First-principles data

formula  symmetry  method  volume per atom [Å^3/atom]  experiment
LiBaAs  P-6m2, No. 187  rev-vdW-DF2  27.1  -
calcium fluoride  Fm-3m, No. 225  r2SCAN+D4  13.3  volume = 13.50 Å³/atom (100 K, diffraction)
Y3Sc2GaN6  Cmmm, No. 65  r2SCAN meta-GGA  13.0  -
Pb3STe2  C2/m, No. 12  HSE06 hybrid DFT  31.7  -
Mg2Pb3S5  R-3m, No. 166  optB86b-vdW  22.7  -
Hg4SSeTe2  Amm2, No. 38  DFT-LDA  29.9  -
MgK2ZnH4F2  I4/mmm, No. 139  r2SCAN+D4  12.3  -
Rh4NiPtAl6  I4/mmm, No. 139  DFT (PBEsol)  13.1  -
Pt3Ag2Cu  P-3m1, No. 164  OFR2  15.0  -
Rh3PtAl4  Pmmm, No. 47  DFT (PBEsol)  13.4  -
ZrTi3C4  I4/mmm, No. 139  r2SCAN+D3(BJ)-ATM  10.9  -
Ta3Mo2  I4/mmm, No. 139  HSE06 hybrid DFT  16.8  -